First-principles data

orthorhombic KNbS3 (Amm2); optB88-vdW (remark: doubtful: it includes the strain energy of another functional's geometry); formation energy from the elements: -1.21 eV/atom
tetragonal LaY2Ga (P4/mmm); PBEsol; B0: 43 GPa
orthorhombic KCd2InSe2S2 (Fmm2); r²SCAN+D3(BJ); average ε∞: 5.408; orientationally averaged refractive index in the long-wavelength limit: 2.325
monoclinic ordered Hg0.25Zn0.75S (Cm), at 2 GPa; HSE06 (remark: without LO-TO splitting); maximum zone-center phonon frequency (no LO-TO splitting): 341 cm^-1
Rb2MgGeTe4 (I-42m); PBEsol; V/N: 33.9 A^3/atom
orthorhombic Nb5Ni (Cmmm); HSE06; V/N: 16.6 A^3/atom; vs experiment: Nb5Ni (Fd-3m): volume = 16.44 Å³/atom (diffraction)
orthorhombic ordered Ba1.5Ca0.5IrAgN (Fmmm); LAK; density of states within about 0.4 eV of the Fermi energy: 0.372 states/eV per atom
Zr2PdAu3Al2 (P3m1); EAM (force field); Hill-averaged shear modulus GH: 14.05 GPa; modulus of elasticity (Hill average): 40.25 GPa; stiffness matrix element C11: 108.3 GPa; stiffness matrix element C12: 96.85 GPa; stiffness matrix element C13: 77.68 GPa; stiffness matrix element C33: 179.0 GPa
tetragonal La2ZnO2 (I4/mmm); HSE06; B0: 58 GPa
rhombohedral PbB2SnO6 (R-3); DD-r²SCANH; calculated band gap: 6.24 eV
YGe3 (Cmcm), +1% uniaxial strain along [010]; PBEsol (remark: without LO-TO splitting); maximum zone-center phonon frequency (no LO-TO splitting): 247 cm^-1
orthorhombic Ba2PtAu (Amm2); HSE06; density of states within about 0.2 eV of the Fermi energy: 0.475 states/eV per atom; average Fermi velocity: 5.496 10⁵ m/s
Ta2CN (Amm2); vdW-DF-cx; V/N: 11.7 A^3/atom
tetragonal LuTi2Al4 (I4/mmm); OFR2; formation energy from the elements: -0.43 eV/atom
monoclinic Rb2PdSeS (C2/m); LDA; V/N: 26.0 A^3/atom
monoclinic KAgO2 (C2/c), +1.5% biaxial strain in the (001) plane; r2SCAN; V/N: 20.2 A^3/atom
tetragonal Pb3SnTe4 (P4/mmm); PBEsol (remark: without LO-TO splitting); maximum zone-center phonon frequency (no LO-TO splitting): 106 cm^-1; vs experiment: Sn0.25Pb0.75Te (alloy, Fm-3m): highest zone-centre phonon = 35.7 cm⁻¹ (film, 300 K, infrared reflectivity)
orthorhombic ordered Mg0.8Hg0.2Se0.4Te0.6 (Imm2); HSE06 (remark: without LO-TO splitting); maximum zone-center phonon frequency (no LO-TO splitting): 297 cm^-1
YCuP2 (I-4m2); SevenNet-0 (machine-learned potential); lowest ω_opt(Γ) (< 0 if imaginary): 94.39 cm^-1
SrCuSb (P-6m2); PBEsol; θD^el: 267.3 K; vs experiment: SrCuSb (P63/mmc): Debye temperature = 279 K (polycrystal, from elastic constants, from room-temperature ultrasonic sound velocities)
WSeTe (C2/m), -2% biaxial strain in the (100) plane; r²SCAN+D3(BJ); density of states within about 0.2 eV of the Fermi energy: 0.245 states/eV per atom; elastic strain energy: 12.81 meV per atom; average in-plane normal stress (+ tensile, − compressive): -4.339 GPa
tetragonal ZrNiCuSi2 (I-4m2), +2.4% uniaxial strain along [100]; r2SCAN; lowest ω_opt(Γ) (< 0 if imaginary): 152.2 cm^-1
tetragonal CaGaAlS4 (P4/nbm); PBEsol; formation energy from the elements: -1.29 eV/atom
orthorhombic Mo2WRh5 (Amm2); MACE-MPA-0 (machine-learned potential); B0: 291 GPa
lithium niobate-type MgTiO3, +2% uniaxial strain along [11-20], other dimensions held; r2SCAN; ε(0): 22.8; vs experiment: unstrained MgTiO3 (R-3): static permittivity = 17.5 (298 K)
cubic Nb6RhGa (Pm-3); PBEsol (remark: doubtful); electron-phonon interaction constant lambda: 1.461; electron mean free path at room temperature: 1.179 nm
MgLaScCd (F-43m), +2% uniaxial strain along [100], other dimensions held; HSE06 (remark: without LO-TO splitting); maximum zone-center phonon frequency (no LO-TO splitting): 213 cm^-1
Ga3AlN3As (Pm), -1.2% biaxial strain in the (001) plane; SevenNet-0 (machine-learned potential) (remark: doubtful: it relaxed to a cell whose proportions differ from the given one's by over 8%); elastic strain energy: 1.171 meV per atom; average in-plane normal stress (+ tensile, − compressive): -0.830 GPa
cubic Pd3In (Pm-3m), +1.5% biaxial strain in the (111) plane; LDA; V/N: 15.4 A^3/atom
rhombohedral CdSn4S5 (R-3m); MACE-MPA-0 (machine-learned potential); lowest ω_opt(Γ) (< 0 if imaginary): 33.33 cm^-1
tetragonal ordered Ti3RuZn1.5Cd0.5 (I4mm); PBEsol; formation energy from the elements: -0.33 eV/atom
trigonal GaAl2P3 (P3m1), -1.2% biaxial strain in the (0001) plane; HSE06+BSE; refractive index at λ = 589 nm from the Bethe–Salpeter equation: 3.235